Computed values

Experiment gives undoped MgGeP2 (sphalerite, F-43m) a band gap of 2.0 eV. When N substituting for P in MgGeP2 [I-42d] (1 in 16) is calculated with r2SCAN+D3(BJ)-ATM, the theoretical largest gap near E_F is 1.516 eV and the theoretical highest occupied to lowest unoccupied eigenvalue gap is 1.516 eV. When CsGaBiH (cesium gallium bismuth hydride) [No. 156] is calculated with HISS (remark: doubtful), the theoretical largest gap near E_F is 0.610 eV and the theoretical highest occupied to lowest unoccupied eigenvalue gap is 0.610 eV. We ran DSH on gallium at the zinc position in β-ZnC2O4 (1 of 6 replaced) and found that its theoretical largest gap near E_F is 4.989 eV, its theoretical highest occupied to lowest unoccupied eigenvalue gap is 0.000 eV, its net spin magnetization integrated over the cell is 1 μB and its maximum spin magnetic moment on a single atom is 0.096 μB. We ran hybrid DFT (HSE06) on beta-Al2TiO5 [Cmcm] and found that its theoretical largest gap near E_F is 4.752 eV and its theoretical highest occupied to lowest unoccupied eigenvalue gap is 4.752 eV. When aluminum at the gallium position (site 4 of 5) in Ga5In3P7As [No. 25] (1 of 10 replaced) is calculated with DFT (r2SCAN), the theoretical largest gap near E_F is 1.439 eV and the theoretical highest occupied to lowest unoccupied eigenvalue gap is 1.439 eV. We ran DD-r2SCANH on the neutral oxygen vacancy (next to 2 Sn and 2 Zn) in Sn2ZnO3 (tin zinc oxide) [No. 59] (simulation box of 24 atoms) and found that its theoretical largest gap near E_F is 1.206 eV and its theoretical highest occupied to lowest unoccupied eigenvalue gap is 1.206 eV. When the neutral cesium vacancy in cubic perovskite MnCsCl3 (simulation box of 40 atoms) is calculated with revPBE0, the theoretical largest gap near E_F is 4.280 eV, the net spin magnetization integrated over the cell is 1 μB and the maximum spin magnetic moment on a single atom is 4.521 μB. In experiments on undoped SiO2 (phase not stated), the band gap is 9.0 eV (300 K). We ran DFT (r2SCAN) on selenium at the silicon position (site 2 of 2) in SiO2 [No. 19] (1 of 8 replaced) and found that its theoretical largest gap near E_F is 4.315 eV and its theoretical highest occupied to lowest unoccupied eigenvalue gap is 4.315 eV. When Sr3AlO4H [I4/mcm] is calculated with rVV10, the theoretical largest gap near E_F is 4.566 eV and the theoretical highest occupied to lowest unoccupied eigenvalue gap is 4.566 eV. When AgInHfS4 (silver indium hafnium sulfide) [No. 74] is calculated with hybrid DFT (HSE06), the theoretical largest gap near E_F is 1.591 eV and the theoretical highest occupied to lowest unoccupied eigenvalue gap is 1.591 eV. In experiments on Pb3O4 (P42/mbc), the band gap is 2.1 eV (n-type). When selenium at the oxygen position (site 2 of 2) in tetragonal Pb3O4 (1 of 16 replaced) is calculated with DFT (r2SCAN), the theoretical largest gap near E_F is 1.473 eV and the theoretical highest occupied to lowest unoccupied eigenvalue gap is 1.473 eV. Measurements on undoped GaCuTe2 (I-42d) find a band gap of 1.2 eV. We ran HSEsol on chromium at the copper position in chalcopyrite GaCuTe2 (1 of 10 replaced) and found that its theoretical largest gap near E_F is 1.159 eV, its theoretical highest occupied to lowest unoccupied eigenvalue gap is 1.159 eV, its net spin magnetization integrated over the cell is 5 μB and its maximum spin magnetic moment on a single atom is 4.182 μB. When gallium at the zinc position (site 2 of 2) in BeZn3O4 (beryllium zinc oxide) [No. 31] (1 of 12 replaced) is calculated with GAM, the theoretical largest gap near E_F is 2.111 eV and the theoretical highest occupied to lowest unoccupied eigenvalue gap is 0.000 eV. When undoped Si3N4 (P31c) is measured, the optical gap is 5.6 eV (powder, diffuse reflectance edge). When magnesium at the silicon position (site 1 of 2) in alpha-Si3N4 (1 of 12 replaced) is calculated with DFT-PBEsol (remark: doubtful: the moment doesn't fit the electron count, so bands are partly filled on this k-mesh), the theoretical largest gap near E_F is 4.308 eV and the theoretical highest occupied to lowest unoccupied eigenvalue gap is 0.000 eV. When Sr2OPo [P4/nmm] is calculated with DFT (r2SCAN), the theoretical largest gap near E_F is 2.261 eV and the theoretical highest occupied to lowest unoccupied eigenvalue gap is 2.261 eV. When neutral antisite indium on the magnesium sublattice in MgInF5 (magnesium indium fluoride) [No. 15] (simulation box of 28 atoms) is calculated with DFT (r2SCAN), the theoretical largest gap near E_F is 4.893 eV and the theoretical highest occupied to lowest unoccupied eigenvalue gap is 0.000 eV. When CdHg3Zn4S8 (cadmium mercury zinc sulfide) [No. 156] is calculated with hybrid DFT (HSE06), the theoretical largest gap near E_F is 1.297 eV and the theoretical highest occupied to lowest unoccupied eigenvalue gap is 1.297 eV. When undoped V2O5 (Pmmn) is measured, the band gap is 2.06 eV (powder, diffuse reflectance). When arsenic at the vanadium position in alpha-V2O5 [No. 59] (doped with 12.5% arsenic) is calculated with DFT (r2SCAN), the theoretical largest gap near E_F is 1.639 eV and the theoretical highest occupied to lowest unoccupied eigenvalue gap is 1.639 eV. We ran DFT (r2SCAN) on silicon at the aluminum position (site 2 of 5) in Al5In3PAs7 [No. 8] (1 of 15 replaced) (remark: doubtful) and found that its theoretical largest gap near E_F is 0.698 eV. When an isolated sheet of ScOI is calculated with r2SCAN+D3(BJ)-ATM, the theoretical largest gap near E_F is 2.332 eV and the theoretical highest occupied to lowest unoccupied eigenvalue gap is 2.332 eV. We ran DFT (LDA) on vanadium at the titanium position (site 1 of 2) in TiSi3C4 [No. 156] (doped with 12.5% vanadium) and found that its theoretical largest gap near E_F is 0.593 eV and its theoretical highest occupied to lowest unoccupied eigenvalue gap is 0.000 eV. We ran r2SCAN+rVV10 on neutral antisite chlorine on the lithium sublattice in LiOsCl6 (lithium osmium chloride) [No. 12] (simulation box of 32 atoms) and found that its theoretical largest gap near E_F is 0.823 eV and its theoretical highest occupied to lowest unoccupied eigenvalue gap is 0.823 eV. We ran hybrid DFT (HSE06) on a neutral Pt vacancy (next to 2 S and 4 Se) in a sheet of Pt2SSe3 (24-atom cell) and found that its theoretical largest gap near E_F is 0.983 eV and its theoretical highest occupied to lowest unoccupied eigenvalue gap is 0.983 eV. We ran hybrid DFT (HSE06) on Al2Ga3As3Sb2 [No. 5] and found that its theoretical largest gap near E_F is 1.041 eV and its theoretical highest occupied to lowest unoccupied eigenvalue gap is 1.041 eV.